Simulation summary

[DFT (PBE)] TiMoRe2 (space group Fm-3m), -2% biaxial strain in the (110) plane: volume = 14.9 Å³ per atom
[DFT (PBEsol)] Cd2Li4CS2 (space group P4/mmm, no. 123), at 1.5 GPa: volume = 14.8 Å³ per atom
[PW91] Al2YLaO6 (space group P4/mmm, no. 123), +1.5% biaxial strain in the (001) plane: volume = 10.8 Å³ per atom
[SevenNet-l3i5 (machine-learned potential)] Al2NiTa (space group I4/mmm, no. 139): volume = 15.1 Å³ per atom
[SevenNet-0 (machine-learned potential)] SnGe2O6 (space group C222, no. 21): volume = 18.7 Å³ per atom
[DFT (PBE)] Ag3Ta (space group Pm-3m, no. 221): volume = 18.0 Å³ per atom
[PBE+D3(BJ)] diarsenic triselenide (space group R-3m, no. 166): volume = 22.4 Å³ per atom [experiment: As2Se3 (P21/c): volume 25.93 Å³/atom (diffraction)]
[optB88-vdW] Ni2OSBr2 (space group Pmm2, no. 25): volume = 18.3 Å³ per atom
[DFT (PBE)] Cd4S3Se (space group P3m1, no. 156): volume = 27.1 Å³ per atom
[DFT (PBEsol)] Cd2RbAsSe (space group I-4m2, no. 119): volume = 32.9 Å³ per atom
[DFT (PBEsol)] BST 50/50 (space group P4/mmm, no. 123): volume = 12.2 Å³ per atom
[rigid-ion Morse (force field)] orthorhombic tridymite (silicon(IV) oxide) (space group C2221, no. 20), -0.75% biaxial strain in the (001) plane: volume = 14.9 Å³ per atom [experiment: unstrained SiO2 (C2221): volume 15.08 Å³/atom (diffraction)]